Calculated properties

hybrid DFT (HSE06) gives trigonal Zr₃TaSi₂ (#164) a calculated electronic band gap of 0.00 eV. HSEsol gives tetragonal LuInSn₂ (#129) ([110]–[001] shear strain: +3%) a calculated electronic band gap of 0.00 eV. revTPSS predicts that Cu2GaAlO4 (P-3m1) has a calculated electronic band gap of 1.27 eV. Measurements on CuAl0.5Ga0.5O2 (alloy, R-3m) find a band gap of 2.84 eV (optical absorption). DFT (r2SCAN) gives monoclinic Ru₄Co₂NiAl₇ (#12) a calculated electronic band gap of 0.00 eV. r²SCAN+rVV10 gives trigonal ordered In₀.₅Sc₀.₅N (#164) a calculated electronic band gap of 1.42 eV. DFT (LDA) gives orthorhombic Ga₆AlPSb₆ (#44) (remark: doubtful: the gap is so narrow that the bands may be crossed or inverted) a calculated electronic band gap of 0.11 eV. DFT (r2SCAN) gives cubic MnIr₂Sn (#225) a calculated electronic band gap of 0.00 eV. r²SCANh gives monoclinic Li₂HgSiSSe₃ (#8) a calculated electronic band gap of 2.24 eV. r²SCAN+rVV10 predicts that orthorhombic Ti₃Pt₃Ge₂Si (#44) has a calculated electronic band gap of 1.11 eV. DFT (r2SCAN) predicts that rhombohedral Sc₃In₃SnSe₈ (#166) has a calculated electronic band gap of 0.00 eV. DFT (LDA) predicts that wolframite InTaO4 (P2/c) has a calculated electronic band gap of 3.52 eV. CAM-B3LYP predicts that cubic KBaP (#216) has a calculated electronic band gap of 4.25 eV.